Q: What does DFT-PBEsol give for monoclinic Zn₆TeS₂Se₃ [C2]?
A: The ΔHf is -0.7 eV/atom.

Task: estimate the DFT-PBEsol result for the tetragonal TaTe₄ (100) surface [P4/mcc] (6.6 Å thick) (remark: doubtful: it includes the strain energy of another functional's geometry).
Answer: E_surf 0.2 J/m²

Q: What does MACE-MPA-0 (machine-learned potential) give for alpha-LiGaO₂ [R3̄m]?
A: The mean atomic volume is 9 Å³ per atom.
Experiment gives LiGaO2 (Pna21) a volume of 10.75 Å³/atom (diffraction).

Task: estimate the DFT-PBE result for neutral V_Se in a sheet of Ga₂SeS (supercell size: 36 atoms) (remark: doubtful).
Answer: ionization energy 5.5 eV

Q: What does PW91 give for the CsCl-type MnRh (110) surface (12.7 Å thick)?
A: The workfunction is 4.2 eV.

Task: estimate the vdW-DF-C09 result for the tetragonal LiFeAs (100) surface [P4/nmm] (5.7 Å thick).
Answer: calculated band gap 0.0 eV

Task: estimate the DFT-r2SCAN result for the (101) surface of defect stannite ZnIn2Se4 [I-42m] (10.2 Å film).
Answer: CBM depth below vacuum 4.6 eV

Q: What does DFT-PBEsol give for InSb-I?
A: The mean atomic volume is 35 Å³ per atom.
In the lab, InSb (F-43m) shows a volume of 34.12 Å³/atom (diffraction).

Task: estimate the DFT-PBEsol result for the (100) surface of Ag3Al [I4/mmm] (6.0 Å film) (remark: doubtful: the k-mesh, or the interpolation on it, may be too coarse).
Answer: electronic density of states near the Fermi level (within about 0.2 eV) 0.336 states/eV per atom

Task: estimate the SevenNet-0 (machine-learned potential) result for Bi2InGaO6 [R3].
Answer: bulk elastic modulus 136 GPa

Q: What does PBEsol+D3 give for the trigonal In₂AlPAs₂ (112̄0) surface [P3m1] (6.3 Å thick)?
A: The ionization energy is 5.2 eV.

Q: What does DFT-r2SCAN give for neutral V_W (next to 4 Mo and 4 W) in tetragonal W₄Mo₃ [I4/mmm] (35-atom supercell, W-rich conditions) (remark: doubtful)?
A: The E_form is 3.5 eV.

Task: estimate the GFN1-xTB (tight binding) result for cubic Ge₅C₃ [P4̄3m].
Answer: G_Hill 68.97 GPa, modulus of elasticity (Hill average) 173.8 GPa, elastic stiffness c11 193.9 GPa, elastic stiffness c12 83.94 GPa, elastic stiffness c44 80.26 GPa and frequency of the highest optical mode at Γ in the computed cell 513.3 1/cm

Task: estimate the DFT-PBEsol result for Sb_Sn in rhombohedral RbKSn₂O₃ [R3̄m] (with 25% antimony and +1% equibiaxial strain parallel to (0001) in the ordered crystal's frame).
Answer: a 6.156 Å, c-axis length 14.14 Å, mean dopant–neighbour distance over the 3 closest atoms 2.022 Å and ΔV/V (per-atom volumes) -1.376 %

Task: estimate the DFT-PBE result for neutral V_Te in a sheet of MoSTe (in-plane strain εxx = εyy = +1%, 36 atoms per cell).
Answer: vertical distance between the top and bottom atoms 3.512 Å, average outward movement of the atoms coordinating the defect site -0.055 Å and maximum change in position of a host atom 0.138 Å

Q: What does DFT-PBEsol give for trigonal HgZnSe₂ [P3m1]?
A: The mean atomic volume is 26 Å³ per atom.

Q: What does DFT (LDA) give for the NiAs-type CrTe (101̄0) surface (10.5 Å thick)?
A: The magnetization M is 1.9 μB per atom.

Q: What does PBE0@PBE give for a two-dimensional (2D) nanosheet of monoclinic CdZnCl₄ [P2/m] (number of layers: 1)?
A: The calculated smallest valence-to-conduction band gap at the same k-point is 6.225 eV.

Task: estimate the WC result for the rutile CrO₂ (001) surface [P4₂/mnm] (5.8 Å thick).
Answer: E_surf 1.5 J/m²

Q: What does PET-OMat-S (machine-learned potential) give for Sb_Pb (next to 6 S) in trigonal Pb₃S₂Se [P3̄m1] (1 in every 12 substituted) (remark: doubtful)?
A: The energy of substitution is 1.1 eV.

Task: estimate the r2SCAN+D3(BJ) result for neutral V_Mo (site 2 of 2) in orthorhombic NbWMo₂Se₈ [Pmm2] (supercell size: 24 atoms).
Answer: average outward movement of the atoms coordinating the defect site -0.003 Å and maximum change in position of a host atom 0.055 Å

Q: What does MACE-MPA-0 (machine-learned potential) give for Ti_Ta (site 2 of 2) in monoclinic Ta₄NbC₅ [C2/m] (1 in every 12 substituted)?
A: The energy of substitution is -0.9 eV.

Task: estimate the DFT-PBEsol result for trigonal CdZnNF [P3m1].
Answer: electronic density of states near the Fermi level (within about 0.2 eV) 0.205 states/eV per atom, mean Fermi velocity ⟨vF⟩ 2.929 10⁵ m/s, G_Hill 18.91 GPa, modulus of elasticity (Hill average) 52.66 GPa, elastic stiffness c11 121.5 GPa and elastic stiffness c12 92.38 GPa

Q: What does RPBE give for the monoclinic GeSiO₄ (001) surface [C2] (19.0 Å thick)?
A: The ionization energy is 7.8 eV.

Q: What does PBE+D2 give for the (0001) surface of Cu4Al [R-3m] (10.4 Å film)?
A: The workfunction is 4.8 eV.

Task: estimate the DFT-PBE result for the beta-MnO₂ (001) surface [P4₂/mnm] (4.3 Å thick) (remark: not the ground state).
Answer: E_surf 2.0 J/m²

Task: estimate the DFT-PBEsol result for neutral V_Si in orthorhombic SiC [Imm2] ((110)-oriented, in-plane biaxial strain of -3%, supercell size 32 atoms).
Answer: maximum atom-resolved spin moment 0.266 Bohr magnetons

Q: What does DFT-PBE give for the (100) surface of NiPtGeSi [Pmn21] (7.1 Å film) (remark: doubtful: it includes the strain energy of another functional's geometry)?
A: The E_surf is 1.4 J/m².

Q: What does PW91 give for cubic Al₃BN₄ [P4̄3m] (remark: doubtful: it includes the strain energy of another functional's geometry)?
A: The formation energy referenced to the F4̄3m phases of BN and AlN is 219.0 meV/atom.

Q: What does DFT-PBEsol give for Sr2NI [R-3m]?
A: The a is 3.958 Å, the c-axis length is 23.03 Å, the theoretical density is 5.040 g/cc, the mean NN distance is 2.828 Å and the shortest interatomic contact is 2.634 Å.
Experiment gives Sr2NI (R-3m) a = 4.005, c = 23.055 Å (150 K, diffraction).

Q: What does DFT-PBE give for the m-ZrO₂ (001) surface (5.3 Å thick)?
A: The mean NN distance is 1.997 Å, the geometric slab thickness excluding atomic radii is 4.515 Å and the shortest interatomic contact is 1.983 Å.

Q: What does DFT-PBEsol give for hexagonal YMn₆Sn₆ [P6/mmm]?
A: The electronic density of states near the Fermi level (within about 0.4 eV) is 0.594 states/eV per atom, the spin polarisation of the electronic states near the Fermi level is -14.89 % and the maximum atom-resolved spin moment is 2.266 Bohr magnetons.
Measurements on it find an ordered moment of 2.26 μB (single crystal, for Mn, 3 K, saturation magnetization per Mn).